First-principles data

monoclinic CuH2O2Rb in No. 5 was studied in MACE-MPA-0+D3(BJ) (machine-learned potential) (remark: without LO-TO splitting), where its highest phonon wavenumber at q = 0 (without LO–TO splitting) equals 3542 cm^-1.
orthorhombic ordered W0.75Mo0.25Se2 in No. 25 ((010) biaxial strain, ε = -1.5%) was studied in rev-vdW-DF2, where its calculated min. direct gap equals 1.010 eV.
Within GGA-PBE, SeZn ((001) biaxial strain, ε = +3%) (remark: without LO-TO splitting) is found to have a highest phonon wavenumber at q = 0 (without LO–TO splitting) of 207 cm^-1. In the lab, unstrained SeZn (zinc blende, F-43m) shows a highest zone-centre phonon of 205 cm⁻¹ (powder, 300 K, Raman scattering).
Within SevenNet-0+D3(BJ) (machine-learned potential), monoclinic Al2N4ScY in No. 10 ((010) biaxial strain, ε = -4.5%) is found to have a strain energy per atom of 53.76 meV/atom and an avg. in-plane stress (+ = tension) of -18.67 GPa.
Within GGA-PBEsol, In2GaN2Sb in P3m1 is found to have a mean atomic volume of 18.3 Å³/atom.
Within DFT-LDA, cubic Cd3Zr in No. 221 is found to have a mean atomic volume of 19.6 Å³/atom. Measurements on Cd3Zr (P4/mmm) find a volume of 20.99 Å³/atom (diffraction).
Within PET-MAD-S 1.6 (machine-learned potential), monoclinic InNa5S4 in No. 11 ((010) biaxial strain, ε = -0.75%) is found to have a mean atomic volume of 22.9 Å³/atom.
cubic SrTiO3 in Pm-3m (+0.8% biaxial strain in the (001) plane) was studied in DFT-LDA, where its relative permittivity εr (electronic contribution, averaged over directions) equals 6.409. In experiments on unstrained SrTiO3 (cubic perovskite, Pm-3m), the electronic permittivity is 5.1 (single crystal, ellipsometry).
ZrSe2 in P-3m1 was studied in MACE-MPA-0+D3(BJ) (machine-learned potential), where its mean atomic volume equals 24.6 Å³/atom.
monoclinic ordered Si0.5Ge2.5N4 in No. 6 ((001) biaxial strain, ε = +1.6%) was studied in PBE+D3(BJ), where its calculated min. direct gap equals 2.396 eV.
hexagonal Fe3Mn in No. 187 was studied in DFT-LDA, where its density equals 9.568 g/cm³, its average nearest-neighbor distance equals 2.363 Å, its lattice constant a equals 2.415 Å, its lattice parameter c equals 7.646 Å and its d_min(Fe–any atom) equals 2.360 Å.
Within r²SCAN, cubic S2Zr in No. 225 (remark: doubtful: the gap is so narrow that the bands may be crossed or inverted) is found to have a calculated E_gap of 0.13 eV. Experiment gives S2Zr (phase not stated) a band gap of 1.68 eV (single crystal, 298 K, indirect, E perpendicular to c, optical transmission).
Within PET-OMAD-S (machine-learned potential), As4Cu12S13 tennantite ((001) biaxial strain, ε = +2%) is found to have a mean atomic volume of 17.8 Å³/atom. Measurements on unstrained As4Cu12S13 (I-43m) find a volume of 18.24 Å³/atom (diffraction).
rhombohedral ordered In0.5Ga0.5P0.5As0.5 in No. 160 was studied in AM05, where its mean atomic volume equals 24.6 Å³/atom.
cubic MnSe in No. 225 was studied in GGA-PBEsol, where its magnetic moment per atom equals 2.08 Bohr magnetons per atom.
tetragonal HfO6SnSr2 in No. 123 (under 2 GPa pressure) was studied in PET-MAD-S 1.6 (machine-learned potential), where its mean atomic volume equals 13.5 Å³/atom.